{"formula": "Ba₃MgSn₄O₁₂", "sg": "Pmm2", "xc": "HSE06@PBE", "calculated band gap [eV]": 2.7}
{"formula": "gamma-Nb₅Si₃", "case": "-1% biaxial strain in the (11-20) plane", "xc": "LDA", "calculated band gap [eV]": 0.0, "experiment": "unstrained Nb5Si3 (I4/mcm): band gap = 0 eV (metallic, no gap)"}
{"formula": "Y2InGaO6", "sg": "P-6m2", "case": "at 4 GPa", "xc": "HSEsol", "calculated band gap [eV]": 3.9}
{"formula": "Hg₂SSe", "sg": "Cm", "case": "on the lattice of Cd2SSe", "xc": "PBE", "calculated band gap [eV]": 0.0}
{"formula": "BaZrO₂Se", "sg": "P4/mmm", "xc": "GW (G₀W₀@LDA)", "calculated band gap [eV]": 2.7}
{"formula": "HgCd₃S₂Se₂", "sg": "P3m1", "case": "on the lattice of HgZn3S2Se2", "xc": "PBE+D4", "calculated band gap [eV]": 0.5}
{"formula": "In₂AlGaO₆", "sg": "Cm", "case": "+1.5% biaxial strain in the (001) plane", "xc": "PBE", "calculated band gap [eV]": 1.8}
{"formula": "Co₂CO", "sg": "P6̄m2", "xc": "PBE", "calculated band gap [eV]": 0.0}
{"formula": "Pb2SSe", "sg": "R-3m", "xc": "rev-vdW-DF2", "calculated band gap [eV]": 0.4, "experiment": "PbS0.5Se0.5 (alloy, Fm-3m): band gap = 0.33 eV (300 K)"}
{"formula": "PtFe₃", "sg": "P4/mmm", "xc": "r2SCAN", "calculated band gap [eV]": 0.0}
{"formula": "K₂HfF₆", "sg": "C2/c", "case": "+1% biaxial strain in the (001) plane", "xc": "HSE06@PBE", "calculated band gap [eV]": 9.2}
{"formula": "InAlN₂", "sg": "P3m1", "case": "+1% uniaxial strain along [0001], other dimensions held", "xc": "PBEsol", "calculated band gap [eV]": 0.8, "experiment": "Al0.5In0.5N (alloy, wurtzite, P63mc): optical gap = 2.56 eV (film, sputtered on sapphire, degenerate n-type 10^20-10^21 cm-3, Burstein-Moss shifted)"}
{"formula": "Ta₃Nb₃C₄", "sg": "P3m1", "case": "on the lattice of Hf3Nb3C4", "xc": "PBEsol", "calculated band gap [eV]": 0.0}
{"formula": "Pd₃PtGe₂Si₂", "sg": "Pm", "xc": "PBEsol", "calculated band gap [eV]": 0.0}
{"formula": "TiNiCuAl", "sg": "P4mm", "case": "+2.4% biaxial strain in the (001) plane, other dimensions held", "xc": "PBEsol", "calculated band gap [eV]": 0.0}
{"formula": "In₂Al₂PSb₃", "sg": "R3m", "case": "on the lattice of In2Al2AsSb3", "xc": "PBE", "calculated band gap [eV]": 0.0}
{"formula": "La₄HfTi₃O₁₄", "sg": "R3̄m", "case": "-3.6% biaxial strain in the (0001) plane", "xc": "PBE", "calculated band gap [eV]": 3.0}
{"formula": "alpha-CsPbI₃", "xc": "PBE", "calculated band gap [eV]": 1.5}
{"formula": "MnP-type NiSi", "case": "-3% biaxial strain in the (010) plane", "xc": "r2SCAN", "calculated band gap [eV]": 0.0, "experiment": "unstrained NiSi (Pnma): band gap = 0 eV (a metal, no gap)"}
{"formula": "In₂PAs", "sg": "P4̄m2", "case": "+0.75% biaxial strain in the (001) plane", "xc": "PBE0", "calculated band gap [eV]": 1.5}
{"formula": "NbSi₃C₂Ge₂", "sg": "Amm2", "case": "at 10 GPa", "xc": "PBE", "calculated band gap [eV]": 0.0}
{"formula": "ScGe", "sg": "Cmcm", "xc": "PBEsol", "calculated band gap [eV]": 0.0}
{"formula": "LiBGeO₄", "sg": "I4̄", "case": "+4.5% shear strain between [110] and [001]", "xc": "r²SCAN+rVV10", "calculated band gap [eV]": 5.1}
{"formula": "YScInN₃", "sg": "P3m1", "xc": "HSE03", "calculated band gap [eV]": 2.0}